First-principles data

Q: What does r2SCAN+rVV10 give for cubic PbTiO3 (Pm-3m)?
A: The mh* (harmonic average over directions) is 0.440 m_0.

Task: estimate the PET-OMAD-S (machine-learned potential) result for Cd2ZnTe3 (P3m1).
Answer: C44 15.12 GPa, Hill-averaged Poisson ratio 0.326, polycrystalline longitudinal elastic wave velocity vl 3.350 km/s, polycrystalline transverse sound velocity 1.702 km/s and Debye temperature (elastic) 178.6 K

Experimentally, NbRu (P4/mmm) has a volume of 15.21 Å³/atom (diffraction).
Task: estimate the DFT-PBE result for NbRu (P4/mmm).
Answer: mean atomic volume 15.9 Å3/atom

Q: What does PBE+D3(BJ) give for HfSnSSe3 (P3m1) (-1.5% (0001) biaxial strain)?
A: The E(ε) − E(0) is 5.202 meV/atom and the half-trace of the in-plane stress tensor (compression negative) is -2.271 GPa.

Q: What does PBE+D3(BJ) give for TlSbO2 (P4mm) (-0.75% biaxial strain in the (001) plane)?
A: The total (electronic + ionic) dielectric constant is 17.9.

Q: What does WC give for Ge3Si3N8 (Cc) (-0.5% biaxial strain in the (100) plane)?
A: The calculated Eg (direct) is 3.482 eV.

Task: estimate the DFT-PBE result for a sheet of TiVSe2Te2 (-2% biaxial strain in its plane) (remark: doubtful).
Answer: vacuum work function 4.51 eV

Task: estimate the DFT-r2SCAN result for InGaAlP3 (Cm) (uniaxial [010] strain of -1.5%).
Answer: mean atomic volume 21.8 Å3/atom

Task: estimate the DFT-PBEsol result for AlGa3O6 (Cm).
Answer: density ρ 5.389 g/cm3, mean nearest-neighbour distance 1.857 Å, lattice parameter along the a axis 12.15 Å, lattice constant b 3.006 Å, lattice constant c 5.774 Å and β (conventional cell) 104.0 deg

Task: estimate the RPBE result for MoFeIn (I4mm) (at the lattice parameters of MoFeAl).
Answer: net magnetization 0.34 μB/atom

Q: What does WC give for TiWGe (P-62m)?
A: The density of states within about 0.2 eV of the Fermi energy is 0.876 states/eV per atom.

Task: estimate the optB86b-vdW result for NbSiC2 (P3m1).
Answer: mean atomic volume 12.2 Å3/atom

Q: What does DFT-PBEsol give for CoPt2NiSi4 (Pm)?
A: The density ρ is 9.709 g/cm3, the mean nearest-neighbour distance is 2.330 Å, the lattice parameter along the a axis is 5.293 Å, the lattice constant b is 3.452 Å, the lattice constant c is 5.805 Å and the β (conventional cell) is 90.12 deg.

Q: What does MACE-MPA-0 (machine-learned potential) give for KLi2AuO2 (Imm2)?
A: The total energy with respect to the I4mm-ordered phase is 255.2 meV/atom.

Task: estimate the MACE-MPA-0 (machine-learned potential) result for a two-dimensional crystal of ZrS2 (zirconium disulphide) (uniaxial strain of +4.8% in the sheet plane, transverse to the shortest primitive vector).
Answer: minimum optical phonon frequency ω_min at the Γ point (imaginary modes negative) 134.8 cm^-1

Task: estimate the DFT-PBE result for ZnSiN2 (zinc silicon nitride) (P3m1) (uniaxial [0001] strain of +2%).
Answer: calculated Eg (direct) 0.549 eV